When InAlN2 [Pmn21] is calculated with PBE, the unit-cell parameter a is 3.323 angstrom, the b lattice parameter is 5.899 angstrom, the c lattice constant is 5.337 angstrom, the density is 5.391 g/cm³, the average nearest-neighbour interatomic distance is 1.962 angstrom and the min. In–1NN distance is 2.139 angstrom.
We ran GW (G0W0@PBE) on wurtzite GaP and found that its calculated lowest direct band-gap energy E_dir is 2.024 eV. As measured, GaP (wurtzite, P63mc) has a band gap of 2.13 eV (nanostructure, 4 K).
We ran LDA on rhombohedral GeTi₃O₈ [R3m] (under biaxial strain of +2.4% in the (0001) plane) and found that its E_strain is 9.769 meV per atom and its average in-plane stress (σxx + σyy)/2 (tensile > 0) is 2.931 GPa.
When hexagonal Ga₅C₃N [P6₃mc] is calculated with PBEsol (remark: doubtful), the conduction-band effective mass is 0.14 m_e.
When orthorhombic In₁₆NiPt₆Eu₂ [Cmmm] is calculated with PBE+U, the formation energy per atom is -0.45 eV/atom.
We ran PBEsol on rhombohedral ordered PbS₀.₅Se₀.₅ [R3̄m] ((0001) in-plane biaxial strain of +1.5%, no out-of-plane cell relaxation) and found that its E_strain is 4.482 meV per atom and its average in-plane stress (σxx + σyy)/2 (tensile > 0) is 1.774 GPa.
When TiNb3CN3 [P4/mmm] (+2% biaxial strain in the (001) plane, other dimensions held) is calculated with r²SCAN (remark: doubtful: the k-mesh, or the interpolation on it, may be too coarse), the DOS near EF (about ±0.2 eV) is 0.507 states/eV per atom.
When LaY2AlO6 [Pmn21] is calculated with MACE-MPA-0 (machine-learned potential), the formation energy per atom is -3.33 eV/atom.
When hexagonal ReB₂ is calculated with MACE-MPA-0 (machine-learned potential), the mean atomic volume is 9.3 A^3/atom. Experiment gives it a volume of 9.08 Å³/atom (diffraction).
We ran PBEsol on hexagonal HfN [P6₃/mmc] (pressure: 15 GPa) and found that its lowest optical phonon frequency at Γ (imaginary shown as negative) is 146.8 cm⁻¹.
When rhombohedral ordered In₀.₄Ga₀.₄Al₀.₂P [R3m] (pressure: 1 GPa) is calculated with PBE, the hole effective mass mh* harmonically averaged over directions is 0.210 m_e.
When monoclinic NbTi₂HfN₄ [P2/m] is calculated with PBE, the formation energy per atom is -1.51 eV/atom.